Computed values

trigonal ordered Ge0.25Si0.75O2 (P3, no. 143)
functional: revPBE
remark: doubtful: it includes the strain energy of another functional's geometry
formation enthalpy: -2.37 eV atom⁻¹

sphalerite-type cadmium telluride, on the lattice of HgTe
functional: PBE+D3(BJ)
remark: without LO-TO splitting
top zone-centre optical mode: 139 cm⁻¹
expt.: unstrained CdTe (F-43m): highest zone-centre phonon 141 cm⁻¹ (Raman scattering)

tetragonal Hg2GeSe4 (I-4, no. 82)
functional: CHGNet 0.3.0+D3(BJ) (machine-learned potential)
cell volume per atom: 26.4 Å³ per atom
expt.: volume 25.93 Å³/atom (diffraction)

orthorhombic Sn2Ag5Pd (Pmm2, no. 25)
functional: LAK
remark: doubtful: it includes the strain energy of another functional's geometry
formation enthalpy: 0.02 eV atom⁻¹

tetragonal Tc2ThSi2 (I4/mmm, no. 139), +0.8% biaxial strain in the (001) plane
functional: optB86b-vdW
cell volume per atom: 17.8 Å³ per atom

tetragonal Co2HfSi (P4/mmm, no. 123), +1% uniaxial strain along [110]
functional: PBE
N(E) within ~0.2 eV of EF: 0.709 states/eV per atom

cubic LiTe2O6 (Fd-3m, no. 227)
functional: PBEsol
computed VBM–CBM gap: 0.00 eV

InGaO3 (R3c), +3% biaxial strain in the (11-20) plane, other dimensions held
functional: PW91
strain energy Es: 19.41 meV/atom
average in-plane normal stress (+ tensile, − compressive): 8.174 GPa

tetragonal ordered Ba0.5Sr0.5HfO3 (P4/mmm, no. 123), -1% uniaxial strain along [001]
functional: PBEsol
mean transverse strain ε_trans: 0.183 %

trigonal GeBi3SbTe7 (P3m1, no. 156), -1.5% biaxial strain in the (0001) plane
functional: rev-vdW-DF2
cell volume per atom: 32.4 Å³ per atom

rhombohedral CoRh (R-3m, no. 166), +2% uniaxial strain along [11-20]
functional: PBE
c-axis lattice parameter: 12.70 Å
theoretical density: 10.33 g/cc
mean NN distance: 2.616 Å
minimum distance from Rh to its nearest neighbors: 2.616 Å
distance from Rh to its farthest first-shell neighbor: 2.701 Å
mean transverse strain ε_trans: -0.525 %

orthorhombic Cu3Ni (Pmmm, no. 47)
functional: PET-OMat-S (machine-learned potential)
cell volume per atom: 11.5 Å³ per atom

trigonal RuSc5N6 (P-3m1, no. 164)
functional: PBEsol
theoretical density: 5.273 g/cc
mean NN distance: 2.199 Å
a-axis lattice constant: 3.166 Å
c-axis lattice parameter: 14.87 Å
⟨dNN⟩ (Ru site, 6-fold coordination): 2.106 Å

HfSi2 (Fddd)
functional: AM05
bulk modulus B0: 152 GPa

tetragonal Al2Ir (P4/mmm, no. 123)
functional: PBEsol
a-axis lattice constant: 4.253 Å
c-axis lattice parameter: 2.796 Å
theoretical density: 8.082 g/cc
mean NN distance: 2.545 Å

trigonal ordered Hg0.25Cd0.75S0.75Se0.25 (P3m1, no. 156)
functional: r2SCAN
elastic stiffness coefficient c33: 89.59 GPa
elastic stiffness coefficient c44: 13.30 GPa
ν_VRH: 0.376
polycrystalline P-wave velocity: 3.745 km s⁻¹
S-wave velocity of the polycrystalline material: 1.672 km s⁻¹
θD from elastic constants: 188.6 K

orthorhombic ordered Hf0.5Zr0.5NbW (Pmma, no. 51)
functional: LDA
computed VBM–CBM gap: 0.00 eV

orthorhombic AlCuCoW (Pmm2, no. 25)
functional: LDA
computed VBM–CBM gap: 0.00 eV

LiNbO3-type magnesium metasilicate
functional: r²SCAN+rVV10
remark: without LO-TO splitting
top zone-centre optical mode: 864 cm⁻¹
expt.: MgSiO3 (R-3): highest zone-centre phonon 802 cm⁻¹ (powder, 293 K, Raman spectroscopy)

hexagonal WNbTe4 (P-6m2, no. 187)
functional: vdW-DF-cx
cell volume per atom: 25.3 Å³ per atom

molybdenum(IV) sulfide (MoS2), two-dimensional (2D) nanosheet
functional: PBE
average two-dimensional elastic modulus E2D: 124.1 N/m

hexagonal Ge3C (P6_3mc, no. 186)
functional: GFN1-xTB (tight binding)
cell volume per atom: 18.6 Å³ per atom

tetragonal CaFCl (P4/nmm, no. 129)
functional: PBE
conduction-band effective mass: 0.70 m_e

WAlCrN3 (R32)
functional: SevenNet-l3i5 (machine-learned potential)
remark: without LO-TO splitting
top zone-centre optical mode: 648 cm⁻¹

tetragonal Zr3SrPb2O9 (P4/mmm, no. 123)
functional: PBE
theoretical density: 6.964 g/cc
mean NN distance: 2.259 Å
a-axis lattice constant: 4.181 Å
c-axis lattice parameter: 12.55 Å
⟨dNN⟩ (Pb site, 12-fold coordination): 2.970 Å

rhombohedral HfBaSiCl (R3m, no. 160)
functional: PET-MAD-S 1.6 (machine-learned potential)
elastic stiffness coefficient c11: 62.67 GPa
elastic stiffness coefficient c12: 47.24 GPa
elastic stiffness coefficient c13: 43.32 GPa
elastic stiffness coefficient c33: 71.82 GPa
elastic stiffness coefficient c44: -6.47 GPa

trigonal ordered WReS0.5Se3.5 (P3m1, no. 156)
functional: revPBE
remark: doubtful
N(E) within ~0.4 eV of EF: 0.438 states/eV per atom

WMoCo6 (P-6m2), at 5 GPa
functional: PET-OMat-S (machine-learned potential)
cell volume per atom: 11.3 Å³ per atom

monoclinic manganese metavanadate (MnV2O6) (C2/m, no. 12), at 16 GPa
functional: PBE
theoretical density: 4.649 g/cc
mean NN distance: 1.756 Å
minimum distance from V to its nearest neighbors: 1.708 Å
distance from V to its farthest first-shell neighbor: 2.084 Å
ΔV/V0: -26.51 %

Rh3Pb2S2 (R-3m), +1% biaxial strain in the (0001) plane
functional: LDA
cell volume per atom: 18.6 Å³ per atom

Au3Cu3Sn2 (Amm2)
functional: r²SCAN+D3(BJ)
N(E) within ~0.2 eV of EF: 0.252 states/eV per atom

trigonal GaCu2ScO4 (P-3m1, no. 164), on the lattice of ScCu2InO4
functional: r2SCAN
minimum optical phonon frequency ω_min at the Γ point (imaginary modes negative): 59.43 cm⁻¹